Calculated properties

At the PBE0 level, tetragonal ordered CdS₀.₂₅Se₀.₂₅Te₀.₅ in #121 shows a strong optical absorption onset E_onset at 10 μm⁻¹ of 2.990 eV, an optical reflectance for 589 nm light of 23.69 %, a refractive index n (λ = 589 nm) of 2.879, an extinction coefficient κ (λ = 589 nm) of 0.209, a refractive index n (λ = 193 nm) of 2.792 and an extinction coefficient κ (λ = 193 nm) of 2.143.

According to r2SCANh, trigonal Li₃AgLu₄S₈ in #164 has a strong optical absorption onset E_onset at 10 μm⁻¹ of 3.491 eV, an optical reflectance for 589 nm light of 19.48 %, a refractive index n (λ = 589 nm) of 2.580, an extinction coefficient κ (λ = 589 nm) of 0.000, a refractive index n (λ = 193 nm) of 2.659 and an extinction coefficient κ (λ = 193 nm) of 0.987.

At the r2SCAN+D3(BJ) level, LiYO2 in P4/nmm shows a strong optical absorption onset E_onset at 10 μm⁻¹ of 5.551 eV, an optical reflectance for 589 nm light of 10.39 %, a refractive index n (λ = 589 nm) of 1.952, an extinction coefficient κ (λ = 589 nm) of 0.013, a refractive index n (λ = 193 nm) of 2.335 and an extinction coefficient κ (λ = 193 nm) of 0.498.

According to hybrid DFT (HSE06), tetragonal ordered Sn₀.₆₂₅Ge₀.₃₇₅O in #107 has a strong optical absorption onset E_onset at 10 μm⁻¹ of 2.951 eV, an optical reflectance for 589 nm light of 23.07 %, a refractive index n (λ = 589 nm) of 2.849, an extinction coefficient κ (λ = 589 nm) of 0.013, a refractive index n (λ = 193 nm) of 1.419 and an extinction coefficient κ (λ = 193 nm) of 1.625.

According to DFT (r2SCAN), rhombohedral Ca₆W₂N₆O in #148 has a strong optical absorption onset E_onset at 10 μm⁻¹ of 2.039 eV, an optical reflectance for 589 nm light of 26.55 %, a refractive index n (λ = 589 nm) of 2.999, an extinction coefficient κ (λ = 589 nm) of 0.582, a refractive index n (λ = 193 nm) of 1.783 and an extinction coefficient κ (λ = 193 nm) of 1.426.

At the DFT (r2SCAN) level, In3GaAl2Sb5P in Cm shows a strong optical absorption onset E_onset at 10 μm⁻¹ of 1.727 eV, an optical reflectance for 589 nm light of 41.59 %, a refractive index n (λ = 589 nm) of 4.330, an extinction coefficient κ (λ = 589 nm) of 1.114, a refractive index n (λ = 193 nm) of 0.855 and an extinction coefficient κ (λ = 193 nm) of 2.260.

At the DFT-PBEsol level, chalcopyrite CuGaSe₂ (under biaxial strain of +1.6% in the (110) plane) shows a strong optical absorption onset E_onset at 10 μm⁻¹ of 1.402 eV, an optical reflectance for 589 nm light of 33.02 %, a refractive index n (λ = 589 nm) of 3.073, an extinction coefficient κ (λ = 589 nm) of 1.327, a refractive index n (λ = 193 nm) of 2.027 and an extinction coefficient κ (λ = 193 nm) of 2.123. When unstrained CuGaSe2 (I-42d) is measured, the refractive index is 2.97 (single crystal, at 810 nm, at 1.53 eV).

At the DFT (r2SCAN) level, delafossite AgAlO₂ in #166 (uniaxial strain ∥ [11-20]: +1.5%, transverse dimensions constant) shows a strong optical absorption onset E_onset at 10 μm⁻¹ of 3.396 eV, an optical reflectance for 589 nm light of 17.57 %, a refractive index n (λ = 589 nm) of 2.443, an extinction coefficient κ (λ = 589 nm) of 0.000, a refractive index n (λ = 193 nm) of 0.919 and an extinction coefficient κ (λ = 193 nm) of 1.102.

According to rev-vdW-DF2, monoclinic As₄Se₂S₃ in #15 (under uniaxial strain of -1.2% in the [100] direction) has a strong optical absorption onset E_onset at 10 μm⁻¹ of 1.405 eV, an optical reflectance for 589 nm light of 41.92 %, a refractive index n (λ = 589 nm) of 3.966, a refractive index n (λ = 193 nm) of 1.587 and an extinction coefficient κ (λ = 193 nm) of 1.859.

According to hybrid DFT (HSE06), CsPbI3 in Cmcm (-0.8% biaxial strain in the (001) plane) has a strong optical absorption onset E_onset at 10 μm⁻¹ of 3.262 eV, an optical reflectance for 589 nm light of 15.90 %, a refractive index n (λ = 589 nm) of 2.326, an extinction coefficient κ (λ = 589 nm) of 0.000, a refractive index n (λ = 193 nm) of 1.422 and an extinction coefficient κ (λ = 193 nm) of 0.569. In experiments on unstrained CsPbI3 (phase not stated), the refractive index is 2.46 (at 435 nm).

At the evGW@r2SCAN level, orthorhombic Ca₂SiSe₄ in #65 shows a strong optical absorption onset E_onset at 10 μm⁻¹ of 3.548 eV, an optical reflectance for 589 nm light of 18.36 %, a refractive index n (λ = 589 nm) of 2.498, an extinction coefficient κ (λ = 589 nm) of 0.058, a refractive index n (λ = 193 nm) of 3.166 and an extinction coefficient κ (λ = 193 nm) of 1.486.

At the r2SCAN+D3(BJ) level, α-CO shows a strong optical absorption onset E_onset at 10 μm⁻¹ of 6.415 eV, an optical reflectance for 589 nm light of 3.093 %, a refractive index n (λ = 589 nm) of 1.427, an extinction coefficient κ (λ = 589 nm) of 0.000, a refractive index n (λ = 193 nm) of 1.925 and an extinction coefficient κ (λ = 193 nm) of 0.146. In experiments on CO (P213), the refractive index is 1.3 (film, at 632.8 nm, 20 K, laser interferometry).

According to DFT-PBEsol, monoclinic CdNb₂O₆ in #12 (under biaxial strain of -2.4% in the (001) plane) has a strong optical absorption onset E_onset at 10 μm⁻¹ of 4.178 eV, an optical reflectance for 589 nm light of 15.70 %, a refractive index n (λ = 589 nm) of 2.313, an extinction coefficient κ (λ = 589 nm) of 0.000, a refractive index n (λ = 193 nm) of 1.916 and an extinction coefficient κ (λ = 193 nm) of 1.371.

According to DD-r2SCANH, BaCaNH in P63mc has a strong optical absorption onset E_onset at 10 μm⁻¹ of 3.242 eV, an optical reflectance for 589 nm light of 17.63 %, a refractive index n (λ = 589 nm) of 2.447, an extinction coefficient κ (λ = 589 nm) of 0.000, a refractive index n (λ = 193 nm) of 1.836 and an extinction coefficient κ (λ = 193 nm) of 1.615.

According to hybrid DFT (HSE06), SrW2S6 in C2/m has a strong optical absorption onset E_onset at 10 μm⁻¹ of 1.604 eV, an optical reflectance for 589 nm light of 30.50 %, a refractive index n (λ = 589 nm) of 2.965, an extinction coefficient κ (λ = 589 nm) of 1.159, a refractive index n (λ = 193 nm) of 2.264 and an extinction coefficient κ (λ = 193 nm) of 1.462.

At the DFT (r2SCAN) level, GeSe2 in P41212 shows a strong optical absorption onset E_onset at 10 μm⁻¹ of 2.137 eV, an optical reflectance for 589 nm light of 34.04 %, a refractive index n (λ = 589 nm) of 3.764, a refractive index n (λ = 193 nm) of 2.006 and an extinction coefficient κ (λ = 193 nm) of 1.787. In experiments on GeSe2 (phase not stated), the refractive index is 2.65 (at 589 nm, least principal value).

At the TASK level, trigonal ordered In₀.₂₅Al₀.₇₅Sb₀.₆₂₅As₀.₃₇₅ in #156 (under biaxial strain of -1.5% in the (0001) plane) shows a strong optical absorption onset E_onset at 10 μm⁻¹ of 3.102 eV, an optical reflectance for 589 nm light of 27.32 %, a refractive index n (λ = 589 nm) of 3.188, an extinction coefficient κ (λ = 589 nm) of 0.071, a refractive index n (λ = 193 nm) of 1.430 and an extinction coefficient κ (λ = 193 nm) of 2.675.

At the DFT-PBEsol level, hexagonal CuCNSe in #186 (with the lattice vectors of CuCNS) shows a strong optical absorption onset E_onset at 10 μm⁻¹ of 2.933 eV, an optical reflectance for 589 nm light of 22.78 %, a refractive index n (λ = 589 nm) of 2.825, an extinction coefficient κ (λ = 589 nm) of 0.047, a refractive index n (λ = 193 nm) of 1.665 and an extinction coefficient κ (λ = 193 nm) of 0.912.

At the hybrid DFT (HSE06) level, orthorhombic Sb₂SeO₆ in #68 shows a strong optical absorption onset E_onset at 10 μm⁻¹ of 3.689 eV, an optical reflectance for 589 nm light of 19.12 %, a refractive index n (λ = 589 nm) of 2.554, an extinction coefficient κ (λ = 589 nm) of 0.000, a refractive index n (λ = 193 nm) of 2.702 and an extinction coefficient κ (λ = 193 nm) of 1.637.

At the DFT-PBEsol level, InAl2GaAs2P2 in Cm shows a strong optical absorption onset E_onset at 10 μm⁻¹ of 2.389 eV, an optical reflectance for 589 nm light of 35.68 %, a refractive index n (λ = 589 nm) of 3.951, an extinction coefficient κ (λ = 589 nm) of 0.242, a refractive index n (λ = 193 nm) of 1.165 and an extinction coefficient κ (λ = 193 nm) of 2.559.

At the DFT-PBEsol level, α-PbO2-type SnO₂ (under uniaxial strain of -2.4% in the [001] direction) shows a strong optical absorption onset E_onset at 10 μm⁻¹ of 3.484 eV, an optical reflectance for 589 nm light of 15.44 %, a refractive index n (λ = 589 nm) of 2.284, an extinction coefficient κ (λ = 589 nm) of 0.140, a refractive index n (λ = 193 nm) of 2.207 and an extinction coefficient κ (λ = 193 nm) of 0.711. As measured, unstrained SnO2 (tetragonal, P42/mnm) has a refractive index of 1.997 (293 K).

At the DFT (r2SCAN) level, tetragonal GeZrO₃ in #99 shows a strong optical absorption onset E_onset at 10 μm⁻¹ of 3.696 eV, an optical reflectance for 589 nm light of 18.44 %, a refractive index n (λ = 589 nm) of 2.505, an extinction coefficient κ (λ = 589 nm) of 0.000, a refractive index n (λ = 193 nm) of 2.413 and an extinction coefficient κ (λ = 193 nm) of 1.784.

At the DFT-PBEsol level, ilmenite-type ZnSnO3 in R-3 shows a strong optical absorption onset E_onset at 10 μm⁻¹ of 3.265 eV, an optical reflectance for 589 nm light of 16.52 %, a refractive index n (λ = 589 nm) of 2.365, an extinction coefficient κ (λ = 589 nm) of 0.094, a refractive index n (λ = 193 nm) of 2.283 and an extinction coefficient κ (λ = 193 nm) of 0.645.

According to HLE17, Cd3GeO4 in P1 has a strong optical absorption onset E_onset at 10 μm⁻¹ of 2.766 eV, an optical reflectance for 589 nm light of 17.27 %, a refractive index n (λ = 589 nm) of 2.412, an extinction coefficient κ (λ = 589 nm) of 0.145, a refractive index n (λ = 193 nm) of 1.408 and an extinction coefficient κ (λ = 193 nm) of 0.761.